Calculated properties

Task: estimate the DFT-PBE result for SrAl2Si2 (P-3m1) (+1.5% equibiaxial strain in (0001)).
Answer: unit-cell edge length a 4.270 Å, c-axis lattice parameter 7.372 Å, mass density 2.821 g/cc, ⟨dNN⟩ 2.691 Å, distance from strontium to the closest atom in its first coordination shell 3.198 Å and longest center-to-vertex distance in the Sr coordination polyhedron 3.198 Å
Experimentally, unstrained SrAl2Si2 (trigonal CaAl2Si2-type, P-3m1) has a = 4.19, c = 7.429 Å (powder XRD).

Task: estimate the r²SCAN+D3(BJ) result for niobium oxytrichloride (NbOCl3) (P42/mnm) (-3.6% equibiaxial strain in (001)).
Answer: unit-cell edge length a 10.53 Å, c-axis lattice parameter 3.805 Å, mass density 3.390 g/cc, ⟨dNN⟩ 2.183 Å, distance from chlorine to the closest atom in its first coordination shell 2.268 Å and longest center-to-vertex distance in the Cl coordination polyhedron 2.546 Å
In the lab, unstrained NbOCl3 (P42/mnm) shows a density of 3.05 g/cm³. In the lab, unstrained NbOCl3 (tetragonal, P42/mnm) shows a = 10.87, c = 3.96 Å.

Q: What does PBE+D3(BJ) give for HfPtSe3Te (P3m1)?
A: The unit-cell edge length a is 3.791 Å, the c-axis lattice parameter is 11.40 Å, the mass density is 8.635 g/cc, the ⟨dNN⟩ is 2.631 Å, the distance from tellurium to the closest atom in its first coordination shell is 2.626 Å and the longest center-to-vertex distance in the Te coordination polyhedron is 2.626 Å.

Task: estimate the rVV10 result for ordered GeS0.5Se0.5 (Pmn21) (1.5 GPa).
Answer: unit-cell edge length a 3.821 Å, unit-cell edge length b 10.80 Å, c-axis lattice parameter 4.367 Å, mass density 4.724 g/cc, ⟨dNN⟩ 2.531 Å and distance from sulfur to the closest atom in its first coordination shell 2.466 Å

Task: estimate the DFT-PBEsol result for ordered Sc0.5In0.25Al0.25N (R-3m).
Answer: unit-cell edge length a 3.145 Å, c-axis lattice parameter 30.36 Å, mass density 5.512 g/cc, ⟨dNN⟩ 2.190 Å, distance from nitrogen to the closest atom in its first coordination shell 2.135 Å and longest center-to-vertex distance in the N coordination polyhedron 2.286 Å

Task: estimate the DFT-PBEsol result for bromellite (beryllium oxide) (uniaxial [0001] strain of -3%).
Answer: unit-cell edge length a 2.711 Å, c-axis lattice parameter 4.246 Å, mass density 3.074 g/cc, ⟨dNN⟩ 1.624 Å, distance from beryllium to the closest atom in its first coordination shell 1.624 Å and longest center-to-vertex distance in the Be coordination polyhedron 1.643 Å
When unstrained BeO (hexagonal, P63mc) is measured, a = 2.698, c = 4.38 Å. When unstrained BeO (wurtzite, P63mc) is measured, the density is 3.02 g/cm³ (ceramic, 298 K).

Q: What does DFT-PBE give for Nb4CN3 (Pm) (-0.5% equibiaxial strain in (100))?
A: The unit-cell edge length a is 5.382 Å, the unit-cell edge length b is 3.082 Å, the c-axis lattice parameter is 6.015 Å, the mass density is 7.374 g/cc, the ⟨dNN⟩ is 2.058 Å and the distance from carbon to the closest atom in its first coordination shell is 2.182 Å.

Task: estimate the DFT-PBEsol result for GaIn2As3 (Cmcm).
Answer: unit-cell edge length a 4.360 Å, unit-cell edge length b 24.56 Å, c-axis lattice parameter 5.686 Å, mass density 5.718 g/cc, ⟨dNN⟩ 2.580 Å and distance from indium to the closest atom in its first coordination shell 2.676 Å

Task: estimate the PBE+U result for Ruddlesden-Popper BaLa2Fe2O7.
Answer: unit-cell edge length a 3.979 Å and c-axis lattice parameter 20.77 Å
In experiments on it, a = 3.95 Å (tetragonal, approximate value).

Task: estimate the DFT-PBE result for ZrMoC2 (R-3m) (uniaxial [0001] strain of -1.2%).
Answer: unit-cell edge length a 3.198 Å, c-axis lattice parameter 15.48 Å, mass density 7.672 g/cc, ⟨dNN⟩ 2.231 Å, distance from zirconium to the closest atom in its first coordination shell 2.298 Å and longest center-to-vertex distance in the Zr coordination polyhedron 2.298 Å

Q: What does DFT-PBE give for RbGeI3 (Pm-3m) (at 1 GPa)?
A: The unit-cell edge length a is 5.887 Å, the mass density is 4.386 g/cc, the ⟨dNN⟩ is 3.187 Å, the distance from germanium to the closest atom in its first coordination shell is 2.943 Å, the longest center-to-vertex distance in the Ge coordination polyhedron is 2.943 Å and the volumetric change is -4.797 %.
When RbGeI3 (Pm-3m) at ambient pressure is measured, a = 5.994 Å (diffraction).

Q: What does PBE+D3(BJ) give for ordered ZrS1.5Se0.5 (Cm) (remark: doubtful)?
A: The unit-cell edge length a is 12.32 Å.

Q: What does DFT-PBEsol give for bismuth scandate (BiScO3) (Pnma)?
A: The unit-cell edge length a is 5.842 Å, the unit-cell edge length b is 8.000 Å, the c-axis lattice parameter is 5.537 Å, the mass density is 7.750 g/cc, the ⟨dNN⟩ is 2.140 Å and the distance from scandium to the closest atom in its first coordination shell is 2.110 Å.

Task: estimate the DFT (r2SCAN) result for GeSb2Te4 (R-3m).
Answer: unit-cell edge length a 4.294 Å, c-axis lattice parameter 39.27 Å, mass density 6.566 g/cc and ⟨dNN⟩ 3.004 Å
As measured, GeSb2Te4 (R-3m) has a = 4.25, c = 41 Å (selected-area electron diffraction) and a density of 6.467 g/cm³ (stable, layered, calculated from lattice parameters).

Task: estimate the PBE+U result for zinc chromite (ZnCr2O4) (I41/amd).
Answer: unit-cell edge length a 6.002 Å and c-axis lattice parameter 8.444 Å
In experiments on it, a = 5.888, c = 8.309 Å (5.4 K, synchrotron X-ray powder diffraction).

Q: What does DFT (r2SCAN) give for SrIn2As2 (P63/mmc) (uniaxial [11-20] strain of -3.6%)?
A: The unit-cell edge length a is 4.241 Å, the c-axis lattice parameter is 18.38 Å, the mass density is 5.543 g/cc, the ⟨dNN⟩ is 2.779 Å, the distance from indium to the closest atom in its first coordination shell is 2.690 Å and the longest center-to-vertex distance in the In coordination polyhedron is 2.790 Å.
As measured, unstrained SrIn2As2 (hexagonal EuIn2P2 type, P63/mmc) has a = 4.222, c = 18.11 Å (single crystal, 200 K, single-crystal X-ray diffraction).

Task: estimate the DFT-PBE result for elpasolite Cs2LiYCl6 (Fm-3m).
Answer: unit-cell edge length a 10.61 Å, mass density 3.191 g/cc, ⟨dNN⟩ 2.869 Å, distance from yttrium to the closest atom in its first coordination shell 2.646 Å and longest center-to-vertex distance in the Y coordination polyhedron 2.646 Å
In the lab, it shows a = 10.486 Å (diffraction) and a density of 3.31 g/cm³.

Q: What does DFT-PBEsol give for HfZr2TiO8 (Pm) (-0.75% biaxial strain in the (100) plane)?
A: The unit-cell edge length a is 5.347 Å, the unit-cell edge length b is 3.382 Å, the c-axis lattice parameter is 7.522 Å, the mass density is 6.751 g/cc, the ⟨dNN⟩ is 2.016 Å and the distance from titanium to the closest atom in its first coordination shell is 1.930 Å.

Q: What does DFT-PBE give for ordered Mg0.5Zn0.5SiN2 (Pc) (+2% equibiaxial strain in (001))?
A: The unit-cell edge length a is 5.155 Å, the unit-cell edge length b is 5.398 Å, the c-axis lattice parameter is 8.144 Å, the mass density is 3.817 g/cc, the ⟨dNN⟩ is 1.841 Å and the distance from zinc to the closest atom in its first coordination shell is 2.072 Å.

Task: estimate the DFT-PBEsol result for L11 PtCu (R-3m) (at 6 GPa).
Answer: unit-cell edge length a 2.675 Å, c-axis lattice parameter 12.65 Å, mass density 16.43 g/cc, ⟨dNN⟩ 2.614 Å, distance from platinum to the closest atom in its first coordination shell 2.614 Å and longest center-to-vertex distance in the Pt coordination polyhedron 2.675 Å
In the lab, PtCu (L1_1 (rhombohedral, ordered), R-3m) at ambient pressure shows a = 2.7, c = 12.9 Å. In the lab, PtCu (rhombohedral mineral, R-3m) at ambient pressure shows a density of 15.63 g/cm³ (calculated from X-ray cell).

Task: estimate the DFT-PBEsol result for ordered Cd0.5Zn0.5S0.5Se0.5 (Pmm2) (+2.25% equibiaxial strain in (100)).
Answer: unit-cell edge length a 3.928 Å, unit-cell edge length b 4.146 Å, c-axis lattice parameter 5.917 Å, mass density 4.977 g/cc, ⟨dNN⟩ 2.440 Å and distance from cadmium to the closest atom in its first coordination shell 2.554 Å

Q: What does DFT-PBE give for löllingite (iron diarsenide)?
A: The unit-cell edge length a is 5.315 Å, the unit-cell edge length b is 6.002 Å, the c-axis lattice parameter is 2.891 Å, the mass density is 7.406 g/cc and the ⟨dNN⟩ is 2.365 Å.
Measurements on it find a = 5.268, b = 5.963, c = 2.901 Å (diffraction, on the paper's own axes) and a density of 7.477 g/cm³ (orthorhombic, 300 K).

Task: estimate the DFT-PBEsol result for 15R-zinc sulfide.
Answer: unit-cell edge length a 3.785 Å, c-axis lattice parameter 46.45 Å, mass density 4.210 g/cc, ⟨dNN⟩ 2.319 Å, distance from sulfur to the closest atom in its first coordination shell 2.318 Å and longest center-to-vertex distance in the S coordination polyhedron 2.324 Å
When it is measured, a = 3.82, c = 46.8 Å (15R, hexagonal axes). When ZnS (wurtzite, P63mc) is measured, the density is 4.088 g/cm³.

Q: What does DFT-PBE give for GaAlO3 (Cm) (+2% biaxial strain in the (100) plane)?
A: The unit-cell edge length a is 11.96 Å, the unit-cell edge length b is 3.072 Å, the c-axis lattice parameter is 5.909 Å, the mass density is 4.577 g/cc, the ⟨dNN⟩ is 1.853 Å and the distance from oxygen to the closest atom in its first coordination shell is 1.805 Å.